First-principles data

At the optPBE-vdW level, Ta3VCo2 (space group Fmm2) (+0.5% uniaxial strain along [001]) shows a mean atomic volume of 15.0 A^3/atom.
At the r2SCAN-L level, cubic AlAgNiTi (space group No. 216) shows a mean atomic volume of 14.5 A^3/atom.
At the DFT-PBEsol level, tetragonal Cu<sub>4</sub>Ni<sub>3</sub>Co (space group No. 99) shows an optical reflectance for 589 nm light of 68.05 %, a n at 589 nm of 2.072, an optical extinction coefficient at a wavelength of 589 nm of 4.063, a n at 193 nm of 1.146 and an optical extinction coefficient at a wavelength of 193 nm of 1.906.
According to DFT-PBEsol, monoclinic Mg<sub>6</sub>Te<sub>5</sub>Se (space group No. 12) (remark: doubtful) has a m<sub>e</sub>* of 0.22 m_0.
According to DFT-PBEsol, WCrO6 (space group P4/nmm) has a mean atomic volume of 13.9 A^3/atom.
At the DFT-r2SCAN level, trigonal LuY<sub>3</sub>La<sub>2</sub>O<sub>9</sub> (space group No. 156) (-3.6% uniaxial strain along [0001]) shows an a-axis lattice constant of 3.778 Å, a cell length c of 17.13 Å, a ρ<sub>calc</sub> of 6.773 g cm⁻³, a mean NN distance of 2.313 Å, a shortest O–neighbor distance in the first coordination shell of 2.181 Å and a largest O–ligand distance in the first coordination shell of 3.121 Å.
At the SevenNet-0 (machine-learned potential) level, Pd4Ag2Au (space group Immm) shows an isotropic shear modulus μ (Hill approximation) of 24.37 GPa, a Hill Young's modulus E<sub>H</sub> of 68.73 GPa, a VRH Poisson's ratio of 0.410, a v<sub>L</sub> (polycrystal) of 3.649 km/s, an aggregate shear-wave velocity V<sub>S</sub> of 1.425 km/s and a Debye temperature Θ<sub>D</sub> from the average sound velocity of 188.7 K.
At the DFT-HSE06 level, rhombohedral CuKRb<sub>2</sub>Cs<sub>2</sub>Sb<sub>2</sub> (space group No. 166) (+2% biaxial strain in the (10-10) plane, other dimensions held) shows a mean NN distance of 3.326 Å, a shortest K–neighbor distance in the first coordination shell of 3.919 Å and a largest K–ligand distance in the first coordination shell of 4.409 Å.
At the DFT-r2SCAN level, Mn<sub>2</sub>Zr Laves phase (spins ferromagnetic) shows an electronic density of states near the Fermi level (within about 0.4 eV) of 1.096 states/eV per atom, a spin polarization near the Fermi level of -28.81 % and a maximum spin magnetic moment on a single atom of 2.775 Bohr magnetons.
At the LDA+U level, cubic ReU<sub>3</sub>O<sub>12</sub> (space group No. 229) (+2.25% biaxial strain in the (110) plane) shows a maximum spin magnetic moment on a single atom of 0.803 Bohr magnetons.
At the DFT-PBEsol level, a freestanding sheet of ZrHfS<sub>2</sub>Te<sub>2</sub> (+0.5% uniaxial strain in its plane, at right angles to a shortest lattice vector) shows an energy relative to the unstrained structure of 0.155 meV per atom and a uniaxial stress as force per unit width (positive for tension) of 0.316 N/m.
According to DFT-PBEsol, monoclinic AuAg<sub>2</sub>CsS<sub>2</sub> (space group No. 15) (on the lattice of RbAg2AuS2) has a directionally averaged hole effective mass (harmonic mean) of 0.445 m_0.
At the DFT-PBEsol level, cubic Hf<sub>4</sub>BN<sub>3</sub> (space group No. 221) shows an electronic density of states near the Fermi level (within about 0.2 eV) of 0.278 states/eV per atom, an isotropic shear modulus μ (Hill approximation) of 180.2 GPa, a Hill Young's modulus E<sub>H</sub> of 439.1 GPa, an elastic tensor component C<sub>11</sub> of 566.3 GPa, an elastic tensor component C<sub>12</sub> of 107.1 GPa and an elastic tensor component C<sub>44</sub> of 153.1 GPa.
At the DFT-PBEsol level, triclinic Cu<sub>3</sub>Li<sub>3</sub>P<sub>2</sub>S<sub>8</sub> (space group No. 1) (remark: doubtful) shows a directionally averaged hole effective mass (harmonic mean) of 0.756 m_0.
At the rev-vdW-DF2 level, tetragonal NbZr<sub>2</sub>Si<sub>2</sub> (space group No. 127) (-1.2% uniaxial strain along [110]) shows an electronic density of states near the Fermi level (within about 0.2 eV) of 0.418 states/eV per atom.
According to rVV10, rhombohedral Sc<sub>6</sub>SnTe<sub>10</sub> (space group No. 166) has a formation energy of -1.03 eV per atom.
According to DFT-r2SCAN, monoclinic SnTi<sub>2</sub>Ca<sub>2</sub>O<sub>8</sub> (space group No. 12) (-1.5% uniaxial strain along [001]) has a mean atomic volume of 12.8 A^3/atom.
At the PET-OMat-S (machine-learned potential) level, orthorhombic Sn<sub>2</sub>Ru<sub>4</sub>LuLa<sub>3</sub> (space group No. 38) shows a formation energy of -0.34 eV per atom.
At the DFT-HSE06 level, monoclinic Ca<sub>5</sub>P<sub>8</sub> (space group No. 12) (-1% biaxial strain in the (001) plane) shows a largest P–ligand distance in the first coordination shell of 2.300 Å and an out-of-plane strain ε<sub>⊥</sub> for the (001) orientation of 0.533 %.
According to optB88-vdW, tetragonal AuNb (space group No. 123) (+1% biaxial strain in the (001) plane) has an electronic density of states near the Fermi level (within about 0.2 eV) of 0.844 states/eV per atom, a Fermi velocity averaged over the Fermi surface of 5.227 10⁵ m/s, an energy relative to the unstrained structure of 1.159 meV per atom and a mean in-plane stress σ<sub>∥</sub> (positive = tensile) of 1.258 GPa.
At the DFT-PBEsol level, rhombohedral MnV<sub>4</sub> (space group No. 166) (on the lattice of V4W) shows an electronic density of states near the Fermi level (within about 0.2 eV) of 1.269 states/eV per atom.
At the DFT-r2SCAN level, rhombohedral AlIn<sub>4</sub>P<sub>4</sub>As (space group No. 160) (+1% biaxial strain in the (11-20) plane) shows a directionally averaged hole effective mass (harmonic mean) of 0.195 m_0, an energy relative to the unstrained structure of 2.159 meV per atom and a mean in-plane stress σ<sub>∥</sub> (positive = tensile) of 1.384 GPa.
According to rVV10, monoclinic Ga<sub>3</sub>Cu<sub>3</sub>Se<sub>4</sub>Te<sub>2</sub> (space group No. 8) has a formation energy of -0.21 eV per atom.
At the PET-OMat-S (machine-learned potential) level, tetragonal titanium monoboride (TiB) (space group No. 141) shows a mean atomic volume of 10.6 A^3/atom. In experiments on TiB (Pnma), the volume is 10.67 Å³/atom (diffraction).